DFT results

With PET-OMat-S (machine-learned potential), we obtain for HfMoTi2O8 [C222] a volume of 12.8 Å³/atom.

Calculations on Pb$_{4}$C$_{3}$Ge [P-4m2] with DFT-r2SCAN yield a volume of 21.8 Å³/atom.

Calculations on NbMo2CrN4 [P2/m] (+2.25% uniaxial strain along [100]) with PET-OMat-S (machine-learned potential) yield a volume of 10.0 Å³/atom.

With GFN1-xTB (tight binding), we obtain for SnSi$_{5}$C$_{6}$ [Pm] (-1.5% isotropic strain within the (001) plane) a volume of 11.3 Å³/atom.

With PET-OMat-S (machine-learned potential), we obtain for Si [Pm-3m] a volume of 16.1 Å³/atom. In the lab, Si (Fd-3m) shows a volume of 20.02 Å³/atom (diffraction).

Calculations on NiCoFe$_{2}$ [P4mm] with DFT-PBEsol yield a volume of 11.0 Å³/atom.

Calculations on VNaKF$_{6}$ [F-43m] (+1% isotropic strain within the (001) plane) with DFT-PBEsol yield a volume of 15.7 Å³/atom.

Calculations on Mn$_{2}$GeMoO$_{7}$ [Cm] (-2% isotropic strain within the (001) plane) with DFT-PBEsol yield a volume of 12.6 Å³/atom.